First-principles data

[r²SCAN] Ca4ZrTiNb2O12 in P-1, triclinic: net transport spin polarization along the majority-spin direction = 95 %, lowest plasma frequency ωp along any direction = 1.28 eV, largest plasma energy ħω_p along any direction = 2.47 eV, electron mean free path–resistivity product λρ_0 = 41.7 10⁻¹⁶ Ω m², best-axis ρλ product = 27.7 10⁻¹⁶ Ω m², resistivity–mean free path product along the least favorable axis = 83.9 10⁻¹⁶ Ω m²
[r²SCAN] AgGaGe2P4 in I-4, tetragonal, temperature: 300, grain: 50: largest principal value of the r2SCAN BTE lattice thermal conductivity tensor at 300 K = 19.74 W/(m K), lattice contribution to the thermal conductivity at 300 K (directional average, single isotope per element, r2SCAN + BTE) = 19.49 W/(m K), four-phonon contribution to the total scattering rate of heat-carrying phonons at 300 K (BTE, r2SCAN) = 10.7 %, mean free path above which phonons carry half of the heat at 300 K (Boltzmann transport, r²SCAN) = 249.4 nm, κ_lat along the a axis at 300 K from the phonon Boltzmann equation in r2SCAN = 19.74 W/(m K), lattice thermal conductivity along the b axis at 300 K (BTE, r2SCAN) = 19.74 W/(m K)
[HSE06] Ca2MgS3 in P-3m1, trigonal: enthalpy of formation = -2.1 eV/atom
[HSE06] Pb2Bi2Ti4O13 in Imm2, orthorhombic: magnetization M = 0.0 μB/atom
[HSEsol] wurtzite CdSe in P63mc: calculated Eg = 1.5 eV [measured: band gap = 1.7 eV (hexagonal)]
[a symmetry test for piezoelectricity] CaTe in P63/mmc, hexagonal: maximum thickness-mode coupling k_t² for longitudinal bulk acoustic waves = 0.0 %, d33,max = 0.0 pC/N, magnitude of the longitudinal piezoelectric coefficient d33 along c = 0.0 pC/N, maximum longitudinal piezoelectric stress coefficient = 0.00 C m⁻², largest thin-film transverse piezoelectric coefficient e31,f = 0.00 C m⁻², largest g33 over all crystal orientations = 0.0 mV m/N
[r2SCAN+rVV10] BaSn2S2 in P-3m1, trigonal: calculated Eg = 0.0 eV
[r²SCAN] Co2Ti9N2I5 in P-4m2, tetragonal: average volume per atom = 24 Å³/atom
[r²SCAN] Li5MgB5 in P-6m2, hexagonal: average volume per atom = 10 Å³/atom
[r2SCAN+rVV10] NaW3Te3 in P63/m: slope of wavenumber versus pressure for the highest mode at the Brillouin zone centre = 0.15 cm⁻¹ per GPa, mode Grüneisen parameter of the highest-frequency zone-center phonon = 0.02, pressure coefficient of the highest-frequency Raman mode = 0.15 cm⁻¹ per GPa, min. mode Gruneisen parameter at Γ (wavenumbers over 50 cm⁻¹) = 0.02, hydrostatic bulk modulus = 33 GPa, maximum phonon frequency ω_max at the Gamma point (no NAC) = 227 cm-1
[r²SCAN] Ca2Nb2O7 in Cc, monoclinic: ε_elec from r2SCAN = 4.90
[r²SCAN] Cd2AuAlS4 in I-42m, tetragonal, (101) slab: ionization energy = 6.0 eV
[an independent-particle absorption spectrum (r2SCAN+rVV10, shifted to HSE06's gap)] Tl4BaSe7 in P4212, tetragonal (remark: by direct transitions alone, 0.12 eV above the indirect gap): absorption onset (α = 1 μm⁻¹) = 1.33 eV
[r²SCAN] Ru4ZnSi3 in P-4m2: magnetization M = 0.0 μB/atom
[phonons alone in r2SCAN, at 300 K] Ba3Ga2Ge2 in Immm: conduction-electron mean free path at 300 K calculated with r2SCAN plus any correction for spin-orbit interaction = 4.6 nm, phonon contribution to the electrical resistivity at 300 K at the r2SCAN level, with any spin-orbit coupling (SOC) correction included = 102.26 μΩ·cm
[r²SCAN] Ba5YO6 in C2/m, (001) surface: WF = 2.7 eV
[r²SCAN] Sc4NbN5 in I4/m: average volume per atom = 11 Å³/atom
[perturbation theory (r2SCAN)] PtSiS in P213, temperature: 900, bands: hse06, carriers: holes, doping: 19: ε_inf specified in the AMSET settings = 14.1
[r²SCAN] CoAl5Te3O18 in Cmm2, orthorhombic, temperature: 300: c-axis lattice thermal conductivity at 300 K from the Boltzmann transport equation with r2SCAN = 29.26 W/(m K)
[r2SCAN+rVV10] NdOF in Pnma: average volume per atom = 14 Å³/atom [measured: NdOF (R-3m): volume = 14.74 Å³/atom (diffraction)]
[r2SCAN+U] La3VO6 in Cmc21, orthorhombic (remark: the magnetic order is undecided): maximum on-site magnetic moment = 1.44 μ_B, saturation magnetization = 0.15 T, energetic preference for ferromagnetism over the lowest-lying alternative ordering = 0.0 meV per magnetic atom
[vdW-DF3-opt2] Na4Bi3 in I4/mmm: average volume per atom = 29 Å³/atom
[r²SCAN] FeO2 in I41/amd, tetragonal: calculated Eg = 0.0 eV
[r2SCANh, of the electrons alone, at long wavelengths] La3N2F3 in C2/m: linear birefringence = 0.306, refr. index = 2.022
[r²SCAN] ScBeB in P63/mmc, (10-13) surface (remark: perhaps lowered by a distortion): surface energy γ = 2.0 J/m^2
[Boltzmann equation in PET-MAD, on a structure that the potential relaxed and DFT didn't] CuBe2AlSe4 in I-42m, tetragonal, temperature: 300, grain: 20: mean LTC at 300 K (phonon Boltzmann equation, machine-learned force field) = 12.27 W/(m K), largest eigenvalue of the κl tensor at 300 K (MLIP + BTE) = 12.64 W/(m K), lowest principal lattice thermal conductivity (LTC) at 300 K from a phonon BTE calculation with a machine learning potential (MLP) = 11.52 W/(m K), ratio of maximum to minimum directional lattice thermal conductivity at 300 K from the Boltzmann transport equation with a machine learning interatomic potential = 1.10, MLIP-BTE average κ_lat at 300 K with no isotope scattering = 12.68 W/(m K), mean relative phonon linewidth at 300 K (BTE, machine-learning potential) = 0.98 %
[r2SCANh] Li5Nb5WO18 in P1, triclinic: static dielectric constant κ = 20
[r²SCAN] Mg2MoN3 in Cmcm, orthorhombic: enthalpy of formation = -0.9 eV/atom
[r²SCAN] Al6As4O15 in C2/c, monoclinic: incompressibility = 78 GPa
[r2SCAN+U] CuMg5O6 in P4/mmm, tetragonal: incompressibility = 169 GPa
[r²SCAN] Ta3Si2N6 in P63/mmc, hexagonal: average volume per atom = 11 Å³/atom
[r²SCAN] Na2LaAlS4 in I-42m: magnetization M = 0.0 μB/atom